formula; space group; case; theory; remark; calculated energy gap [eV]; measured
Zr2V3Ir; P63/mmc; -; HSE06; -; 0.00; -
ordered Cd₀.₇₅Zn₀.₂₅S₀.₂₅Te₀.₂₅Se₀.₅; Amm2; -; HSE06; -; 0.91; -
(101) In₄RhSc₅ surface; P4/mmm; 12.5 Å film; HSE06; -; 0.00; -
NSc₃Zn; Cmcm; -; HISS; -; 0.00; -
(110) CoH₆LiNa₂ surface; Fm-3m; 7.4 Å film; HSE06; -; 4.03; -
(100) V-phase AlSc₂Si₂ surface; -; 13.1 Å film; HSE06; -; 0.00; -
strontium nitride fluoride; -; film, in (001) orientation,, about 13 Å thick, with Br for the outermost F; WC; -; 1.13; -
Ni₂Pt; -; film, in (001) orientation,, about 11 Å thick, with Cu for the outermost Ni; HSE06; -; 0.00; -
CuO; P4/nmm; -; TM; -; 0.00; -
(001) InPt₄ surface; Imma; 6.9 Å film; HISS; -; 0.00; -
(11-20) ordered Hf₀.₅Ti₀.₅Pd₂Al surface; P-6m2; 6.3 Å film; PBEsol; -; 0.00; -
(10-10) Br₃InSn surface; R-3; 4.5 Å film; r²SCAN; -; 3.20; -
Ba2CuN2; I4/mmm; (100) surface, 6.0 Å film; HSE12s; -; 0.00; -
(010) CuSbSe₃Sn surface; P2₁/m; 6.0 Å film; HSE12s; -; 1.20; -
(100) Ca₂Hf₃O₈ surface; C2/m; 10.5 Å film; r²SCAN; doubtful: two programs disagree under PBEsol; 3.99; -
(11-20) Al₃Cu₂Rh surface; P-3m1; 6.3 Å film; HSE06; -; 0.00; -
Cd5ZnO6; C2/m; (010) surface, 14.7 Å film; HISS; -; 1.46; Cd5ZnO6 (alloy, Fm-3m): optical gap 2.88 eV (film, optical absorption)
CdMgS₂SeZn; Cc; -; SCAN0; -; 3.97; -
(100) Cl₂CsCu₂I surface; P2₁/m; 7.1 Å film; HSE06; -; 3.49; -
(0001) rhodium surface; R-3m; 6.5 Å film; HSE06; -; 0.00; bulk Rh (Fm-3m): band gap 0 eV (a metal, no gap)
(110) zinc oxide surface; I4cm; 4.5 Å film; HSE06; -; 2.72; bulk ZnO (phase not stated): band gap 3.2 eV (near room temperature)
BiNbZr₃; -; film, in (001) orientation,, about 11 Å thick (on the ordered crystal's own axes), with Sb for the outermost Bi; LDA; -; 0.00; -
(010) In₅N₂P₃ surface; Cm; 7.8 Å film; r²SCAN+D4; -; 1.11; -
Cd4Zn2Se5Te; Cm; -; HSE06; -; 1.57; -